First-principles data

r2SCAN run on triclinic Ca4TiN4 (P-1) (remark: without LO-TO splitting) finished: highest zone-center phonon = 717 cm⁻¹
PBEsol run on orthorhombic CdZn2S2Se (Imm2) (remark: without LO-TO splitting) finished: highest zone-center phonon = 308 cm⁻¹
PET-OMat-S+D3(BJ) (machine-learned potential) run on orthorhombic BFCl2 (Cmcm), at a pressure of 1.5 GPa (remark: without LO-TO splitting) finished: highest zone-center phonon = 1223 cm⁻¹
PBEsol run on tetragonal aluminium phosphate (AlPO4) (I-4) (remark: without LO-TO splitting) finished: highest zone-center phonon = 1093 cm⁻¹
PET-MAD-S 1.6 (machine-learned potential) run on tetragonal ScZrZnCd (I4/mmm) (remark: without LO-TO splitting) finished: highest zone-center phonon = 237 cm⁻¹
PET-OMat-S (machine-learned potential) run on rhombohedral Eu4CdSTe4 (R3m) (remark: without LO-TO splitting) finished: highest zone-center phonon = 187 cm⁻¹
SevenNet-0+D3(BJ) (machine-learned potential) run on monoclinic Au2CdSiSe2Te2 (C2) (remark: without LO-TO splitting) finished: highest zone-center phonon = 385 cm⁻¹
PBEsol run on cotunnite-type calcium fluoride (remark: without LO-TO splitting) finished: highest zone-center phonon = 418 cm⁻¹; vs lab value: CaF2 (fluorite, Fm-3m): highest zone-centre phonon 320 cm⁻¹ (Raman spectroscopy)